Simulation summary

LaC2, film, in (001) orientation,, ~13 Å thick, outermost C replaced by Si | PBE | density of states within about 0.2 eV of the Fermi level: 0.391 states/eV per atom
AuCu3Sn4 in P-3m1, (10-10) surface, 7.2 Å film | PBE+D3(BJ) | density of states within about 0.2 eV of the Fermi level: 0.527 states/eV per atom
WN, film, in (11-20) orientation,, ~7 Å thick, outermost W replaced by Ta | PBE | density of states within about 0.2 eV of the Fermi level: 0.492 states/eV per atom
ZrNi, film, in (010) orientation,, with a thickness of about 15 Å | PBEsol | density of states within about 0.2 eV of the Fermi level: 0.885 states/eV per atom
PdAu in R-3m, rhombohedral | AM05 | density of states within about 0.2 eV of the Fermi level: 0.647 states/eV per atom | mean Fermi velocity: 5.171 10⁵ m/s
L10 CoPt in P4/mmm, (110) surface, 11.3 Å film | PBE | density of states within about 0.2 eV of the Fermi level: 1.308 states/eV per atom | spin polarisation near the Fermi level: -64.04 % | largest spin moment on one atom: 2.025 μB
γ-MoNi3(100) surface, slab thickness = 6.2 Å | PW91 | density of states within about 0.2 eV of the Fermi level: 0.964 states/eV per atom
NbMoN2 in P-6m2, hexagonal | PBEsol | density of states within about 0.2 eV of the Fermi level: 0.434 states/eV per atom | mean Fermi velocity: 4.994 10⁵ m/s
Sc3CoC4 in Immm, (010) surface, 10.7 Å film | PBEsol | density of states within about 0.2 eV of the Fermi level: 0.525 states/eV per atom
Cu2Sb-type MnAlGe in P4/nmm, tetragonal | r²SCAN | density of states within about 0.2 eV of the Fermi level: 0.342 states/eV per atom | spin polarisation near the Fermi level: 40.05 % | largest spin moment on one atom: 2.389 μB; vs measured: ordered moment 1.4 μB (powder, for Mn, neutron diffraction)
HfTaN2(11-20) surface in P-6m2, hexagonal, slab thickness = 7.5 Å | PBEsol | density of states within about 0.2 eV of the Fermi level: 0.542 states/eV per atom
Ag2Cd in Immm, (001) surface, 4.5 Å film | PBEsol | density of states within about 0.2 eV of the Fermi level: 0.329 states/eV per atom
Fe3Ga, film, in (111) orientation,, ~8 Å thick, outermost Fe replaced by Ni | PBE | density of states within about 0.2 eV of the Fermi level: 0.743 states/eV per atom | spin polarisation near the Fermi level: -53.96 % | largest spin moment on one atom: 2.473 μB
TaNbW2Mo2(010) surface in Amm2, orthorhombic, slab thickness = 6.8 Å | PBEsol | density of states within about 0.2 eV of the Fermi level: 0.915 states/eV per atom
HfZrSe3Te in P2_1/m, monoclinic, 2D sheet, 1 ML | PBE+D3(BJ) (remark: doubtful) | density of states within about 0.2 eV of the Fermi level: 0.124 states/eV per atom
MgAl2Si2 in P-3m1, trigonal | LDA | density of states within about 0.2 eV of the Fermi level: 0.193 states/eV per atom
Ti4AgCu in P4/mmm, tetragonal | r²SCAN | density of states within about 0.2 eV of the Fermi level: 0.545 states/eV per atom
FeCo3 in P2/m | LDA | density of states within about 0.2 eV of the Fermi level: 0.955 states/eV per atom | spin polarisation near the Fermi level: -68.29 % | largest spin moment on one atom: 2.599 μB
NaTiWO4 in P3m1, trigonal, 2D sheet, 1 ML | r2SCAN+D3(BJ) | density of states within about 0.2 eV of the Fermi level: 0.417 states/eV per atom | spin polarisation near the Fermi level: 42.39 % | largest spin moment on one atom: 0.372 μB
Ca2MgPdZn(100) surface in Imm2, orthorhombic, slab thickness = 4.4 Å | PBEsol (remark: doubtful) | density of states within about 0.2 eV of the Fermi level: 0.538 states/eV per atom
Ca2CuO3, film, in (001) orientation,, ~12 Å thick, outermost Ca replaced by Mg | PBE (remark: doubtful) | density of states within about 0.2 eV of the Fermi level: 0.118 states/eV per atom
Co2C(001) surface in Pnnm, orthorhombic, slab thickness = 4.2 Å | LDA | density of states within about 0.2 eV of the Fermi level: 1.753 states/eV per atom
MgCuAl2(001) surface in Cmcm, orthorhombic, slab thickness = 10.6 Å | BLYP | density of states within about 0.2 eV of the Fermi level: 0.466 states/eV per atom
hexagonal close-packed Ni(10-10) surface, slab thickness = 17.2 Å | LDA | density of states within about 0.2 eV of the Fermi level: 2.055 states/eV per atom | spin polarisation near the Fermi level: -82.72 % | largest spin moment on one atom: 0.696 μB